Simulation summary

According to HSEsol, Ni$_{2}$CuGa [P4/mmm, tetragonal] has a computed band gap E$_{g}$ of 0.00 eV. According to B3LYP+SOC, Na2PbSnCl6 [R3] has a single-crystal elastic constant C33 of 12.36 GPa, a single-crystal elastic constant C44 of 5.00 GPa, a Poisson's ratio ν$_{H}$ in the Hill approximation of 0.248, a longitudinal acoustic velocity (polycrystalline average) of 2.192 km/s, a transverse wave speed c$_{T}$ in a polycrystalline solid of 1.269 km/s and a Debye temperature Θ$_{D}$ from the average sound velocity of 132.8 K. At the r²SCAN+rVV10 level, MgHg$_{5}$SSe$_{5}$ [Cm, monoclinic] shows a computed band gap E$_{g}$ of 0.21 eV. According to DFT-HSE06, Mo$_{2}$Ru$_{3}$Al [P4/mmm, tetragonal] has a V/N of 13.9 A^3/atom. At the MACE-MPA-0 (machine-learned potential) level, HfSi2 [P6222] (on the lattice of VSi2) shows a lowest optical-branch frequency at the BZ center (negative for an imaginary mode) of 69.77 cm-1. At the mTASK level, LuO$_{2}$ [P$\bar{1}$, triclinic] (lattice fixed to that of LaO$_{2}$) (remark: doubtful: a control may not isolate what it is meant to, or may not be quite as described) shows a mean density of states in a window of roughly ±0.2 eV centred on E$_{F}$ of 0.293 states/eV per atom. According to DFT-r2SCAN, AgPdIn₂Bi₂ intermetallic [F222, #22] has a V/N of 23.6 A^3/atom. At the DFT-HSE06 level, Sc$_{2}$GaAlN$_{4}$ [P4/mmm, tetragonal] (biaxially strained by -1.2% in the (001) plane) shows a computed minimum direct band gap of 1.895 eV, an E(ε) − E(0) of 4.352 meV per atom and a direction-averaged in-plane stress σ$_{ip}$ (positive for tension) of -5.707 GPa. As measured, SbO2 (cervantite, Pna21) has a refractive index of 2 (at 589 nm, single value listed). At the HSE06+BSE level, β-SbO2 [C2/c] shows an index of refraction n at a wavelength of 589 nm accounting for electron-hole attraction of 2.295. At the WC level, C2FNO [P-1] (remark: doubtful: it includes the strain energy of another functional's geometry) shows a formation enthalpy of -0.41 eV per atom. At the r²SCAN+rVV10 level, Ba$_{2}$MnO$_{2}$Cl$_{2}$ [I4/mmm, tetragonal] (lattice fixed to that of Sr$_{2}$MnO$_{2}$Cl$_{2}$) shows a magnetic moment of 0.71 μ_B/atom. According to CHGNet 0.3.0 (machine-learned potential), La$_{2}$NiP$_{2}$ [I4/mmm, tetragonal] (remark: without LO-TO splitting) has a top zone-centre optical mode of 364 cm-1. According to DFT-PBEsol, Li2CdSiSe2STe [Cm] has a CBM effective mass of 0.19 m₀. At the MS0 level, Sn2S2SeTe [P3m1] (-0.5% uniaxial strain along [1-100]) shows a computed band gap E$_{g}$ of 0.00 eV. In the lab, SnO2 (rutile, P42/mnm) shows a band gap of 3.7 eV (0 K). According to TASK, SnO2 [Fddd] has a computed band gap E$_{g}$ of 3.26 eV. According to optPBE-vdW, NaMg$_{4}$PAs$_{2}$ [P4/mmm, tetragonal] has a CBM effective mass of 0.39 m₀. At the HISS+SOC level, Li$_{2}$Ga$_{2}$SeS$_{3}$ [C2, monoclinic] shows a CBM effective mass of 0.33 m₀. According to DFT-PBEsol, RbBrF [I4/mmm, tetragonal] has a V/N of 26.2 A^3/atom. In experiments on CdS (F-43m) at ambient pressure, the volume is 24.81 Å³/atom (diffraction). At the SevenNet-l3i5 (machine-learned potential) level, CdS [P63mc] (at 1.5 GPa) shows a V/N of 25.5 A^3/atom. At the DFT-PBEsol level, Th$_{4}$N$_{4}$ClF$_{3}$ [Cm, monoclinic] shows a hole eff. mass (directional harmonic avg.) of 1.108 m₀, a Hill shear modulus of 33.31 GPa, a modulus of elasticity (Hill average) of 82.70 GPa, a highest zone-center phonon frequency of the computed cell of 628.7 cm-1, a Poisson's ratio ν$_{H}$ in the Hill approximation of 0.241 and a longitudinal acoustic velocity (polycrystalline average) of 3.433 km/s. According to DFT-r2SCAN, Ba3Lu2O7 [I4/mmm] (at 3 GPa) has an a of 4.241 angstrom, a cell length c of 21.67 angstrom, a density ρ of 7.447 g/cm^3, a mean NN distance of 2.270 angstrom, a shortest Ba–neighbor distance in the first coordination shell of 2.548 angstrom and a maximum distance from Ba to its first-shell neighbors of 3.012 angstrom. At the PET-OMat-S (machine-learned potential) level, W2MoGeC4 [P3m1] (+0.5% biaxial strain in the (11-20) plane) shows a lowest optical-branch frequency at the BZ center (negative for an imaginary mode) of 46.35 cm-1. At the rev-vdW-DF2 level, GeSi$_{9}$C$_{2}$ [Pmm2, orthorhombic] (uniaxial ε_[100] = +2.4%, ε$_{⊥}$ = 0) shows a computed band gap E$_{g}$ of 0.00 eV. At the DFT-r2SCAN level, RbPtO$_{6}$I [P312, trigonal] (remark: doubtful) shows a CBM effective mass of 1.92 m₀.